{"formula": "CuZr", "sg": "Cm", "xc": "r²SCAN", "volume per atom [Å³ per atom]": 17.4}
{"formula": "strontium aluminum niobate (Sr2AlNbO6)", "sg": "P4/mmm, #123", "case": "+1.5% strain applied along the [100] axis", "xc": "PET-OMAD-S (machine-learned potential)", "volume per atom [Å³ per atom]": 12.0}
{"formula": "RhFe3N", "sg": "Pm-3m, #221", "case": "biaxially strained by +0.8% in the (111) plane", "xc": "LDA", "volume per atom [Å³ per atom]": 10.3}
{"formula": "NaCl-type lithium hydride", "case": "biaxially strained by -2.4% in the (111) plane", "xc": "MACE-MPA-0 (machine-learned potential)", "volume per atom [Å³ per atom]": 7.6, "measured": "unstrained LiH (Fm-3m): volume = 8.16 Å³/atom (diffraction)"}